Within r2SCAN+rVV10, Al(NO3)3·6H2O [C2/c] is found to have a V/N of 9 Å³ per atom. Experiment gives Al(NO3)3·6H2O (C2/c) a volume of 9.63 Å³/atom (diffraction).

BiFe(BO3)2 [R-3] was studied in r2SCAN+U, where its paramagnetic Curie temperature θp equals -49 K.

Within r2SCAN+U, KWF5 [C2/c] is found to have a mean Bader effective charge QB of K of 0.92 e, a mean Bader effective charge QB of W of 2.76 e and a mean Bader effective charge QB of F of -0.74 e.

Within DFT (r2SCAN), YGaAl2 [Cmcm] is found to have an unscreened free-carrier plasma energy ħω_p of 4.48 eV, a smallest eigenvalue of the unscreened plasma frequency tensor of 4.02 eV, a position of the lowest plasmon resonance of 14.18 eV, a fraction of incident sunlight absorbed by an opaque specimen of 41 %, a VLT (10 nm film) of 19 % and a width of the hyperbolic frequency range of 0.00 eV.